Formula  Symmetry  Case  measured  Method  Remark  Result
Mn4SnSb3  P-6m2  spins parallel  -  LDA  -  largest spin moment on one atom 2.427 μB
C7H7Cl2CuN7  P-1, #2  under an applied pressure of 3 GPa  -  PBEsol+SOC  -  largest spin moment on one atom 0.495 μB; largest orbital moment on one atom, in size 0.059 μB
C18H19Br2FeN6O3S2  Cc, #9  -  -  HSE06  -  largest spin moment on one atom 4.020 μB
C12H11Cl3CoN6  P-1  at 3 GPa  -  rVV10  -  largest spin moment on one atom 2.319 μB
Cu2NiSnO4  P2/m, #10  parallel spin alignment  -  PBEsol  -  largest spin moment on one atom 1.498 μB
La2VNiO6  R-3, #148  +0.5% isotropic strain within the (0001) plane  -  HSE06  not the ground state  largest spin moment on one atom 1.695 μB
MnPdSeS3  Cm, #8  lattice parameters set to MnNiSeS3 values  -  HSE06  -  largest spin moment on one atom 3.368 μB
Mg2MnSe3  Imm2, #44  120° spiral magnetic order  -  PBEsol  -  largest spin moment on one atom 4.189 μB; energy relative to the parallel start -55.43 meV per Mn atom
RbLi2CrO4  I-42m  spins alternating (101) planes  -  LDA+U  -  largest spin moment on one atom 1.016 μB
Sr2RuBiO6  Fm-3m, #225  -  -  PBEsol  -  largest spin moment on one atom 1.984 μB
BaFeSeO6  C2, #5  udud magnetic order  -  PBEsol  -  largest spin moment on one atom 1.631 μB; energy relative to the parallel start 18.96 meV per Fe atom
Cr4ZrSe8  P-3m1  +1.5% biaxial strain in the (0001) plane  -  HSE06  -  largest spin moment on one atom 3.081 μB
Ba2LaRuO6  R-3  -0.8% uniaxial strain along [1-100]  unstrained Ba2LaRuO6 (P-1): ordered moment 1.96 μB (powder, for Ru, neutron diffraction)  HSE06  -  largest spin moment on one atom 2.195 μB; energy relative to the unstrained cell -0.081 meV/atom; uniaxial stress, positive in tension -0.083 GPa
Sr2FeTaO6  P4/mmm  +3% biaxial strain in the (001) plane, other dimensions held  -  HSE06  -  largest spin moment on one atom 4.257 μB
RuAgF6  P-31c, #163  -  -  BEEF-vdW  -  largest spin moment on one atom 2.038 μB
Rb2MnBr4  Fmmm, #69  -1% [001] uniaxial strain  -  HSE06  -  largest spin moment on one atom 4.510 μB
VSn2PtS8  P-3m1  spins ferromagnetic  -  TM  -  largest spin moment on one atom 1.193 μB
2H-copper(I) chromite  -  -  CuCrO2 (R-3m): ordered moment 2.8 μB (single crystal, for Cr, 5 K, neutron diffraction)  PBEsol+SOC  -  largest spin moment on one atom 2.816 μB; largest orbital moment on one atom, in size 0.030 μB
Li2CrCl4  C2/m, #12  -  -  PBEsol  -  largest spin moment on one atom 3.588 μB
Fe3N8  R-3m  spins parallel  -  PBEsol  -  largest spin moment on one atom 1.038 μB; density of states within about 0.4 eV of the Fermi level 0.691 states/eV per atom; spin polarisation near the Fermi level -72.23 %
RbMnP  P4/nmm  -  ordered moment 3.87 μB (powder, for Mn, 12.5 K, neutron diffraction)  HSE06  doubtful: this method may have relaxed the cell to another structure than the given one  largest spin moment on one atom 3.879 μB
RuGaCl6  R-3, #148  +1.5% isotropic strain within the (0001) plane  -  HSE06  -  largest spin moment on one atom 0.808 μB; energy relative to the unstrained cell 1.801 meV/atom; mean in-plane stress, positive in tension 0.879 GPa
Cs2LiCrF6  P-3m1, #164  -  -  HSE06  doubtful: differences from other cells or methods may come from unequal k-meshes, smearings or other settings  largest spin moment on one atom 2.380 μB
Cu3Co5O8  C2/m, #12  -  -  PBE+U  -  largest spin moment on one atom 2.670 μB
Zr2VSSe5  P3m1  -  -  sX-LDA  -  largest spin moment on one atom 2.165 μB
rokühnite (H4FeO2Cl2)  -  -  -  PBEsol  -  largest spin moment on one atom 3.536 μB
Rb2AgCrI6  P-3m1, #164  alternating spin-up and spin-down (10-10) planes  -  r2SCAN  -  largest spin moment on one atom 3.234 μB; energy relative to the ferromagnetic start -3.57 meV per Cr atom
CaFeTeO6  P312, #149  parallel spin alignment  -  LDA+U  -  largest spin moment on one atom 3.251 μB
CaMnSb2  P4/nmm, #129  -1.5% isotropic strain within the (001) plane  -  AM05  -  largest spin moment on one atom 3.881 μB
Cr2AlInSe6  Cm, #8  ferromagnetic configuration  -  HSE06  -  largest spin moment on one atom 3.202 μB
Gd3NbO7  C222_1, #20  -  -  TM  -  largest spin moment on one atom 6.749 μB
C4H12Cl2CuN20  P4nc, #104  -  -  LDA  -  largest spin moment on one atom 0.580 μB